First-principles data

Compound, Symmetry, lab value, Theory, Remark, Heat of formation [eV/atom]
CrTa₃C₂, "P6₃/mmc, no. 194", -, revTPSS, doubtful: it includes the strain energy of another functional's geometry, -0.35
Hg₂SSe, "Amm2, no. 38", -, r2SCAN+rVV10, doubtful: it includes the strain energy of another functional's geometry, -0.03
HfPt₄Si₃, "Pm, no. 6", -, revTPSS, doubtful: it includes the strain energy of another functional's geometry, -0.71
SnGeS2, Pmn21, -, rev-vdW-DF2, -, -0.49
Zn₃Mg₃S₅Se, "P3m1, no. 156", -, PET-OMat-S (machine-learned potential), -, -1.09
BiNa₃O₄, "I4̄2m, no. 121", BiNa3O4 (P2/c): formation enthalpy = -288 kcal/mol (298 K), r2SCAN, -, -1.39
Fe₂GeO, "Cmmm, no. 65", -, PBEsol, -, -0.30
WHfO₅, "I4mm, no. 107", -, PBEsol, doubtful: it includes the strain energy of another functional's geometry, -2.56
VTaSi₄, "C222, no. 21", -, PET-OMat-S (machine-learned potential), -, -0.46
Nb6As5P, C2, -, r2SCAN, -, -0.82
AgSbAsI, "Pmc2₁, no. 26", -, SCAN, doubtful: it includes the strain energy of another functional's geometry, 0.23
h-magnesium oxide, -, "MgO (periclase): formation enthalpy = -143.81 kcal/mol (single crystal, 298.15 K, macrocrystal)", MACE-MPA-0 (machine-learned potential), -, -2.79
MnHfSi, Cmcm, -, PBEsol, -, -0.73
ScNbO₄ (scandium niobate), "P4̄m2, no. 115", -, PW91, doubtful: it includes the strain energy of another functional's geometry, -3.02
Nb₂CN, "Pmm2, no. 25", -, PBEsol, -, -0.94
Bi2O2Se, I4/mmm, "formation enthalpy = -437.7 kJ/mol (298 K, temperature dependence of measured decomposition pressure)", PBE, -, -0.98